DFT results

In3Ga2As3Sb2 (space group Imm2), (100) surface, 6.5 Å film | hybrid DFT (HSE06) | computed band gap 0.5 eV
orthorhombic MgCdSTe (space group Pmc21) | hybrid DFT (HSE06) | computed band gap 2.2 eV
Mg2CuF8 (space group C2/m) | DFT (r2SCAN) | computed band gap 0.2 eV
trigonal SrRu2O6 (space group P-31m) | PBEsol+U | computed band gap 0.0 eV; vs measured: band gap = 0.4 eV (single crystal, 10 K, Ru L3 RIXS)
tetragonal Nb4N5 (space group I4/m) | WC | computed band gap 0.0 eV
tetragonal SrNi4P2(001) (space group P42/mnm), 8.7 Å film | DFT (r2SCAN) | computed band gap 0.0 eV
tetragonal Mg6RhAg(100) (space group I4/mmm), 11.4 Å film | hybrid DFT (HSE06) | computed band gap 0.0 eV
monoclinic Ca6SeTe5 (space group C2/m) | hybrid DFT (HSE06) | computed band gap 2.4 eV